Simulation summary

Compound, Symmetry, System, Functional, Remark, Result, experiment
wurtzite ZnS(101̄0) surface, -, t_film = 13.0 Å, LDA, -, surface formation energy 0.60 J/m^2, -
MnCoGe, P63/mmc, "(11-20) surface, 8.0 Å film", PBEsol, -, surface formation energy 1.95 J/m^2, -
SrAgAs, P6₃/mmc, "Cd_Ag defect, 1 of 8 replaced", r2SCAN, -, a 4.566 angstrom; lattice constant c 8.375 angstrom; average nearest-neighbor distance at the 3-coordinate dopant site 2.663 angstrom; change in cell volume per atom 1.151 %, -
CuO(101̄0) surface, P6₃mc, t_film = 8.1 Å, LDA, -, ⟨d_NN⟩ 1.853 angstrom; extent of the slab's atomic coordinates along the surface normal 6.249 angstrom; shortest interatomic distance 1.802 angstrom, -
GaAlN₂, P3m1, "V_Ga⁰ defect, supercell size: 36 atoms, reference: pure elements", revPBE+D3, doubtful: it includes the strain energy of another functional's geometry, E_form 7.57 eV, -
C49-TiSi₂, -, "V_Si⁰ defect (8-fold site), 30-atom supercell, Si-rich conditions", PET-OMAD-S (machine-learned potential), -, E_form 1.60 eV, -
Sc₂ZnGeO₆, R3, "Zn_Sc⁰ defect (site 1 of 2), periodic cell with 40 atoms", HSE03, -, theoretical max. energy gap near E_F 4.202 eV; theoretical energy gap between occupied and unoccupied states 0.000 eV; total spin magnetic moment of the cell 1 μ_B; maximum spin magnetic moment on a single atom 0.166 μ_B, -
rock-salt LaP, Fm-3m, -, PBEsol, -, a 5.978 angstrom, a = 6.025 Å (X-ray diffraction)
HfVS4, -, sheet, BLYP, -, average DOS within approximately ±0.4 eV of the Fermi level 0.445 states/eV per atom; electron spin polarization in an energy window around E_F 82.32 %; maximum spin magnetic moment on a single atom 1.027 μ_B, -
TiAl₂(001) surface, I4₁/amd, t_film = 18.1 Å, r2SCAN, -, electron work function 4.35 eV, -
In₂GaPAs₂(112̄0) surface, P3m1, t_film = 8.3 Å, PW91, doubtful: it includes the strain energy of another functional's geometry, surface formation energy 0.50 J/m^2, -
TiSi, Cmmm, "Nᵢ⁰ defect, 32-atom supercell, Si-rich conditions", PBEsol, -, E_form -0.40 eV, -
Li₂TaNbO₆, R3, "V_Ta⁰ defect, supercell size: 40 atoms, reference: pure elements", PBE, -, E_form 17.29 eV, -
W₂SSe₃, P3m1, "Te_Se defect (site 2 of 3), 1 of 12 replaced", HSE06, -, theoretical max. energy gap near E_F 1.201 eV; theoretical energy gap between occupied and unoccupied states 1.201 eV, -
Ti3Mo3Ga4, Amm2, -, PET-OMAD-S (machine-learned potential), -, formation energy per atom -0.32 eV atom⁻¹, -
InSb, -, "(110)-oriented film, film thickness ~9 Å", HSE06, -, theoretical electronic band gap 1.31 eV, -
SrCaCd4Sb4, C2/m, -, r²SCAN+rVV10, -, V/N 29.3 A^3/atom, -
SnHfO₃, R3̄, "2D sheet, 1 monolayer", r²SCAN+rVV10, -, ⟨d_NN⟩ 2.088 angstrom; vertical distance between the top and bottom atoms 4.418 angstrom; a 5.357 angstrom, -
Ga₃AlAs₂Sb₂(112̄0) surface, P3m1, t_film = 4.2 Å, PBE, -, surface formation energy 0.36 J/m^2, -
PtPdSe₂S₂, P2₁, "V_Pt⁰ defect, periodic cell with 24 atoms", rev-vdW-DF2, -, average outward breathing displacement of the defect's nearest neighbours 0.063 angstrom; displacement d_max of the most displaced host atom 0.254 angstrom, -
Ti₃Co₃Ge₂Si, P3, "Al_Ge defect (next to 6 Co and 3 Ti), 1 of 6 replaced", rSCAN, -, average DOS within approximately ±0.4 eV of the Fermi level 0.669 states/eV per atom, -
KSrCO₃F(112̄0) surface, P6̄m2, t_film = 13.1 Å, r²SCAN+D3(BJ)-ATM, -, E_vac − E_VBM 5.76 eV, -
TiNbSi₄(010) surface, Amm2, t_film = 5.3 Å, PBEsol, -, ⟨d_NN⟩ 2.484 angstrom; extent of the slab's atomic coordinates along the surface normal 3.792 angstrom; shortest interatomic distance 2.390 angstrom, -
GeSi5C5Sn, Cm, "neutral Si vacancy (site 4 of 5), 36-atom cell, from the pure elements", PBEsol, doubtful, E_form -0.54 eV, -